DFT results

crystal; symmetry; system; method; remark; E_f [eV/atom]; experimental value
NaAgH2F4; C2/m; -; DFT-PBEsol; -; -1.8; -
orthorhombic CuSbS₂; Pnma, No. 62; -; PET-OMAD-S (machine-learned potential); -; -0.3; formation enthalpy = -126.9 kJ/mol (powder, 298 K, EMF with a Cu+ solid electrolyte)
Hg3Zn2Se2Te3; R3m; -; DFT-PBE; -; -0.3; -
tetragonal TiNbCN; P4/mmm, No. 123; -; WC; doubtful: it includes the strain energy of another functional's geometry; -1.3; -
hexagonal CaAgAs; P-62m, No. 189; -; DFT-r2SCAN; -; -0.9; -
W5S6Se4; Cm; sheet, 1 layer; DFT (LDA); doubtful: it includes the strain energy of another functional's geometry; -0.8; -
hexagonal Pd₃Hg; P6₃/mmc, No. 194; -; PET-OMAD-S (machine-learned potential); -; -0.2; -
RuRhCoAl3; Amm2; -; DFT-r2SCAN; -; -0.8; -
orthorhombic FeCoTe₂; Imm2, No. 44; -; DFT-PBEsol; -; 0.0; -
δ′-NbN; -; -; DFT-PBE; -; -1.1; NbN (phase not stated): formation enthalpy = -56.2 kcal/mol (298 K)
trigonal ScCu₂InO₄; P-3m1, No. 164; -; revPBE; doubtful: it includes the strain energy of another functional's geometry; -1.7; -
YZrB4; Immm; -; DFT-PBE; -; -0.8; -